Calculated properties

Calculations on MoP (space group P6̄m2, hexagonal) (+3% [0001]/[112̄0] shear strain) with HSE06 yield a calculated band gap of 0.00 eV. Measurements on unstrained MoP (P-6m2) find a band gap of 0 eV (a metal, no gap).
Calculations on L12 PtPd3 (space group Pm-3m) with LDA (remark: without LO-TO splitting) yield a highest zone-center phonon frequency of 234 cm⁻¹.
Calculations on Mg₃Mn₂HgTe₆ (space group P3m1, trigonal) with PBEsol (remark: not the ground state; doubtful: the gap is so narrow that the bands may be inverted) yield a hole mass (harmonic mean over directions) of 0.306 m_e.
With HSE06, we obtain for Ni₆SnAs (space group P4/mmm, tetragonal) a density of states within about 0.2 eV of the Fermi level of 0.351 states/eV per atom.
Calculations on Y₃GaO₆ (space group Cmc2₁, orthorhombic) (pressure: 4 GPa) with r2SCAN+D3(BJ)+SOC yield a volume of 12.8 Å³ per atom.
Calculations on GdCu2In (space group Fm-3m) with HSE06 yield a volume of 18.7 Å³ per atom. In the lab, it shows a volume of 18.32 Å³/atom (diffraction).
Calculations on Mg₂Sc₂MoWO₈ (space group C2/m, monoclinic) with SevenNet-0 (machine-learned potential) (remark: not the ground state; doubtful: it relaxed to a cell whose proportions differ from the given one's by over 8%) yield a shear modulus (Hill average) of 35.42 GPa, a Young's modulus (Hill average) of 96.32 GPa, a highest zone-centre vibration of the computed cell of 545.2 cm⁻¹, a Poisson's ratio (Hill average) of 0.359, a longitudinal speed of sound in a polycrystal of 5.569 km/s and a transverse speed of sound in a polycrystal of 2.608 km/s.
With evGW0@PBEsol, we obtain for CsZnBiF₆ (space group P312, trigonal) a calculated band gap of 7.76 eV.
Calculations on MgGa₂SiP₄ (space group I4̄2m, tetragonal) (cell parameters taken from MgGa₂SiAs₄) with PBEsol yield a lowest optical phonon at the zone centre (negative if imaginary) of 107.0 cm⁻¹.
Calculations on Cs₃F₂I (space group P3̄m1, trigonal) with WC yield a volume of 33.9 Å³ per atom.
Calculations on SnGeHgO₂Cl₂ (space group Cm, monoclinic) with LDA (remark: doubtful: it includes the strain energy of another functional's geometry) yield a formation energy of -1.09 eV per atom.
With HSE06, we obtain for In₂Ga₂AsSbP₂ (space group Pm, monoclinic) (pressure: 0.5 GPa) a calculated band gap of 0.69 eV.
Calculations on Ba₄ZnCd (space group Cmmm, orthorhombic) (biaxially strained by -3% in the (001) plane) with r2SCAN yield a density of states within about 0.2 eV of the Fermi level of 1.016 states/eV per atom, an energy relative to the unstrained cell of 8.302 meV/atom and a mean in-plane stress, positive in tension of -1.014 GPa.
With LDA, we obtain for MgHgO2 (space group R-3m) (at 12 GPa) a calculated band gap of 1.53 eV.
With LDA, we obtain for ZnAsS₃ (space group C2/m, monoclinic) (remark: without LO-TO splitting) a highest zone-center phonon frequency of 412 cm⁻¹.
With WC, we obtain for Ga₅BP₆ (space group Pmm2, orthorhombic) a hole mass (harmonic mean over directions) of 0.222 m_e.
With r2SCAN+D3(BJ), we obtain for ScSb₂Se₂S₂Br (space group C2/m, monoclinic) (uniaxial [010] strain of +2%, laterally clamped) an energy relative to the unstrained cell of 3.180 meV/atom and a uniaxial stress, positive in tension of 2.001 GPa.
With HSE06, we obtain for Na2SnZrSe4 (space group P2/m) a calculated band gap of 0.21 eV.
Calculations on ZrHfMo (space group P3m1, trigonal) with PBEsol yield an elastic constant C33 of 190.8 GPa, an elastic constant C44 of 53.49 GPa, a Drude plasma energy (mean over directions) of 4.867 eV, a Drude plasma energy (in the basal plane) of 3.695 eV, a Drude plasma energy (along c) of 6.616 eV and a resistivity times mean free path, ρλ (mean over directions) of 9.477 10⁻¹⁶ Ω m².
Calculations on MgBi₂O₆ (space group P3̄1m, trigonal) with PET-OMAD-S (machine-learned potential) yield a shear modulus (Hill average) of 38.39 GPa, a Young's modulus (Hill average) of 101.0 GPa, an elastic constant C11 of 200.0 GPa, an elastic constant C12 of 122.0 GPa, an elastic constant C13 of 64.11 GPa and an elastic constant C33 of 74.31 GPa.
With MS-B86bl, we obtain for TaPt (space group P4/nmm, tetragonal) (biaxially strained by -3% in the (100) plane) a volume of 16.2 Å³ per atom.
Calculations on Ga2Te5 (space group Cmc21) with rVV10 (remark: doubtful) yield a mean electron effective mass of 0.33 electron masses.
With PET-MAD-S 1.6 (machine-learned potential), we obtain for IrPt₅ (space group C2/m, monoclinic) a formation energy of 0.04 eV per atom.
With MACE-MPA-0+D3(BJ) (machine-learned potential), we obtain for YTaO₄ (space group Cmc2₁, orthorhombic) a shear modulus (Hill average) of 69.39 GPa, a Young's modulus (Hill average) of 172.8 GPa, a Poisson's ratio (Hill average) of 0.245, a longitudinal speed of sound in a polycrystal of 5.461 km/s, a transverse speed of sound in a polycrystal of 3.172 km/s and an elastic Debye temperature of 441.2 K. Measurements on YTaO4 (P2/c) find a Young's modulus of 182 GPa (film, nanoindentation).
Calculations on HgTlAs₃O₆ (space group R3, rhombohedral) with PBEsol yield an elastic constant C13 of 15.39 GPa, an elastic constant C33 of 63.99 GPa, an elastic constant C44 of 9.28 GPa, a Poisson's ratio (Hill average) of 0.327, a longitudinal speed of sound in a polycrystal of 2.708 km/s and a transverse speed of sound in a polycrystal of 1.374 km/s.
With r2SCAN, we obtain for IrPS (space group P2₁3, cubic) (+1.2% uniaxial deformation along [001]) a calculated smallest direct gap of 2.582 eV.
With HSE06, we obtain for Al4As3Sb (space group R3m) a calculated band gap of 1.28 eV.
With LDA, we obtain for Au₃B₂ (space group R3̄c, rhombohedral) (cell parameters taken from Pt₃B₂) a density of states within about 0.2 eV of the Fermi level of 0.347 states/eV per atom.
With r2SCAN+D3(BJ), we obtain for VZrPtS₆ (space group P3m1, trigonal) (cell parameters taken from HfZrPtS₆) (remark: doubtful: the result may have an error that comes from the set-up or the analysis; without LO-TO splitting) a highest zone-center phonon frequency of 368 cm⁻¹.
Calculations on Pb₂Sn₂HgS₅ (space group Cm, monoclinic) (biaxially strained by +0.75% in the (010) plane) with HSE06 (remark: without LO-TO splitting) yield a highest zone-center phonon frequency of 342 cm⁻¹.
Calculations on AgCuSb (space group F4̄3m, cubic) with PET-OMat-S (machine-learned potential) (remark: without LO-TO splitting) yield a highest zone-center phonon frequency of 170 cm⁻¹.
Calculations on ZnIn₂SnO₆ (space group R3, rhombohedral) (+2.4% uniaxial deformation along [0001]) with r2SCAN yield a lattice constant a of 5.369 Å, a lattice constant c of 14.67 Å, a density of 6.933 g/cm³, a mean distance to the nearest neighbour of 2.054 Å, a shortest distance from Zn to its first shell of neighbours of 2.030 Å and a longest distance from Zn to its first shell of neighbours of 2.030 Å.